With PBE+D3(BJ), we obtain for trigonal Ag1 Ga1 S1 Se1 (space group No. 156) a volume per atom of 24.2 Å3/atom.
With DFT-PBEsol, we obtain for a sheet of Bi2Te3 a VBM depth below vacuum of 5.38 eV.
With DFT-PBEsol, we obtain for Ge7S3Se4 (space group R3m) (R3m order with 43% unlike pairs) an energy relative to the R3m ordering with 29% unlike pairs of -0.048 meV/atom.
With DFT-r2SCAN, we obtain for Sc4AlN5 (space group R-3m) a crystal density of 4.248 g cm⁻³, an average nearest-neighbor distance of 2.202 Å, a lattice parameter along the a axis of 3.132 Å, a length of lattice vector c of 38.23 Å and an average distance from the Al site to its 6 nearest neighbors of 2.128 Å.
Measurements on unstrained CdCO3 (R-3c) find a volume of 11.39 Å³/atom (diffraction). Calculations on otavite (CdCO3) (space group R-3c) (+1.5% biaxial strain in the (0001) plane) with rVV10 yield a volume per atom of 11.9 Å3/atom.
Calculations on IrNi2Au (space group Pmmm) (at 1.5 GPa) with DFT-PBE yield a computed Eg of 0.00 eV.
Calculations on Ir3NiGeSi3 (space group Pm) with DFT-r2SCAN yield a crystal density of 11.63 g cm⁻³, an average nearest-neighbor distance of 2.402 Å, a lattice parameter along the a axis of 5.422 Å, a unit cell dimension b of 3.398 Å, a length of lattice vector c of 6.141 Å and a β (conventional cell) of 90.22 °.
Calculations on SnGeO4 (space group P-421m) with rigid-ion Morse (force field) yield a volume per atom of 10.6 Å3/atom.
Calculations on tetragonal Cu2 La1 P1 S2 (space group No. 139) with DFT-PBE yield a formation energy from the elements of -0.50 eV per atom.
With DFT-PBEsol, we obtain for rhombohedral Ca1 Fe4 O8 Zn1 (space group No. 160) an electronic density of states near the Fermi level (within about 0.4 eV) of 0.471 states/eV per atom, a spin polarization near EF of -19.18 % and a largest on-site spin moment of 3.413 Bohr magnetons.
With PET-OMAD-S+D3(BJ) (machine-learned potential), we obtain for BiSb5Te6 (space group P3m1) a volume per atom of 29.7 Å3/atom.
With GFN1-xTB (tight binding), we obtain for rhombohedral Mo1 S4 W1 (space group No. 160) (+3% strain applied along the [1-100] axis) a volume per atom of 17.5 Å3/atom.
Calculations on tetragonal Mn3 Rh3 Sn2 (space group No. 99) with DFT-PBE yield an electronic density of states near the Fermi level (within about 0.2 eV) of 0.945 states/eV per atom, a spin polarization near EF of -5.25 % and a largest on-site spin moment of 3.333 Bohr magnetons.
Calculations on triclinic Cd2 Ni1 O8 V3 (space group No. 2) with DFT-r2SCAN yield a magnetic moment per atom of 0.50 Bohr magnetons per atom.
Calculations on rhombohedral Al2 La1 O6 Y1 (space group No. 155) (biaxially strained by -0.8% in the (0001) plane) with DFT-PBEsol yield a strain component in the direction normal to (0001) of 0.411 %.
With SevenNet-0 (machine-learned potential), we obtain for orthorhombic Au3 Ga3 Hf2 (space group No. 38) (remark: doubtful: it relaxed to a cell whose proportions differ from the given one's by over 8%) a formation energy from the elements of -0.44 eV per atom.